Simulation summary

TiAl2 (P6222) by PBEsol -> cell volume per atom 16 Å³ per atom [lab value: TiAl2 (Cmmm): volume = 16.09 Å³/atom (diffraction)]
Au3Ga2 (P-3m1) by r2SCAN -> cell volume per atom 19 Å³ per atom